vdW-DF-cx run on tetragonal Ni2CaSi2 [I4/mmm] finished: density of states within about 0.2 eV of the Fermi level = 0.579 states/eV per atom
PBEsol run on rhombohedral Mo2CSi [R-3m] finished: calculated band gap = 0.00 eV
GW (G₀W₀@PBE) run on trigonal Al2GaP3 [P3m1], in the unit cell of GaAl2As3 finished: calculated band gap = 2.17 eV
PBEsol run on trigonal Ir3Ru7 [P3m1], +3.38% shear, axes [11-20] and [1-100] finished: density of states within about 0.2 eV of the Fermi level = 0.807 states/eV per atom, energy relative to the unstrained cell = 11.07 meV/atom, shear stress = 7.600 GPa
r2SCAN run on tetragonal In2NAs [P-4m2] finished: volume = 21.2 Å³/atom
PBE run on PbSb2Te4, 2D slab finished: electron affinity = 4.39 eV
LDA run on ZnSiN2 [P-6m2] finished: density of states within about 0.2 eV of the Fermi level = 0.265 states/eV per atom, mean Fermi velocity = 5.340 10⁵ m/s, elastic constant C11 = 361.3 GPa, elastic constant C12 = 361.3 GPa, elastic constant C13 = 3.54 GPa, elastic constant C33 = 155.2 GPa
PBE+D3(BJ) run on 3R-MoSe2 [R3m], biaxially strained by +2% in the (0001) plane finished: volume = 20.2 Å³/atom
PET-MAD-S 1.6 (machine-learned potential) run on tetragonal Li2PbPBi [P4mm] finished: volume = 24.7 Å³/atom
PBEsol run on monoclinic WZr2HfC4 [Cm], [001] axis strained uniaxially by +0.5% finished: volume = 11.8 Å³/atom
LDA run on tetragonal TaFePb2O6 [P4/mmm], biaxially strained by +2.4% in the (001) plane (remark: not the ground state) finished: density of states within about 0.2 eV of the Fermi level = 0.345 states/eV per atom, spin polarisation near the Fermi level = -55.23 %, largest spin moment on one atom = 2.684 μB; vs measured: unstrained TaFePb2O6 (alloy, R3m): ordered moment = 3.08 μB (for Fe, 10 K, neutron powder diffraction)
LDA run on orthorhombic Zn5CdTe6 [C222] finished: volume = 25.1 Å³/atom
PBEsol run on fluorite HfO2 finished: energy relative to the P42/nmc structure = 23.00 meV/atom
PBE run on trigonal ordered TiS1.5Se0.5 [P3m1] (remark: doubtful) finished: density of states within about 0.2 eV of the Fermi level = 0.202 states/eV per atom
r2SCAN run on 4H-Ag [P63/mmc] finished: density of states within about 0.2 eV of the Fermi level = 0.259 states/eV per atom, mean Fermi velocity = 14.37 10⁵ m/s
MACE-MPA-0 (machine-learned potential) run on orthorhombic Cu6CrZr [Pmm2] finished: volume = 13.7 Å³/atom
PBE run on trigonal Al2InNP2 [P3m1], in the unit cell of GaAl2NP2 finished: mean distance to the nearest neighbour = 2.199 Å, mean distance from the In site to its first shell of neighbours = 2.149 Å
r2SCAN run on HfWO5 [Pmn21], -1% uniaxial strain along [001] finished: lattice constant a = 3.851 Å, lattice constant b = 3.934 Å, lattice constant c = 13.07 Å, density = 7.415 g/cm³, mean distance to the nearest neighbour = 1.886 Å, shortest distance from W to its first shell of neighbours = 1.762 Å
PBE+D3(BJ) run on SnMo3Te8, 2D slab, -1.2% equibiaxial in-plane strain (remark: doubtful) finished: work function = 4.46 eV
r2SCAN+D3(BJ)-ATM+SOC run on hexagonal ordered In0.25Ga0.25Al0.5N [P-6m2], under an applied pressure of 8 GPa finished: hole mass (harmonic mean over directions) = 0.594 m_e
r2SCAN run on cubic InMoTa2 [Fm-3m] finished: volume = 18.0 Å³/atom
PBEsol run on orthorhombic TiWO4 [Pmn21], under an applied pressure of 8 GPa finished: volume = 10.4 Å³/atom
PW91 run on orthorhombic Nb2TaHfSi4 [Pmmm], under an applied pressure of 10 GPa finished: calculated band gap = 0.00 eV
PBE run on trigonal ordered GaP0.5As0.5 [P3m1] finished: density = 4.580 g/cm³, mean distance to the nearest neighbour = 2.414 Å, lattice constant a = 3.965 Å, lattice constant c = 6.534 Å, mean distance from the Ga site to its 4 nearest neighbours = 2.436 Å
PET-MAD-S 1.6 (machine-learned potential) run on cubic perovskite CsCdF3 [Pm-3m] (remark: without LO-TO splitting) finished: top optical phonon = 379 cm-1
r2SCAN+D3(BJ) run on rhombohedral LuYSe2F2 [R-3m], biaxially strained by +0.8% in the (0001) plane finished: volume = 20.5 Å³/atom
MACE-MPA-0 (machine-learned potential) run on monoclinic ordered Cd0.5Zn0.5WO4 [P2] finished: lowest optical phonon at the zone centre (negative if imaginary) = 77.94 cm⁻¹
PBEsol run on rhombohedral ZnCuO2 [R3m] finished: energy of formation = -0.96 eV/atom
PBEsol run on rhombohedral Cr2CN [R-3m], ferromagnetic order finished: net moment = 0.71 μB/atom
PET-OMat-S (machine-learned potential) run on monoclinic PtCoTi2Zr2 [C2/m], biaxially strained by +1% in the (100) plane finished: energy relative to the unstrained cell = 2.281 meV/atom, mean in-plane stress, positive in tension = 1.956 GPa
PBE run on NiCu2Al [P2/m], -0.5% biaxial strain in the (001) plane finished: longest distance from Ni to its first shell of neighbours = 2.716 Å
LDA run on monoclinic Ni2Pt [P21/m], nonmagnetic calculation finished: volume = 11.7 Å³/atom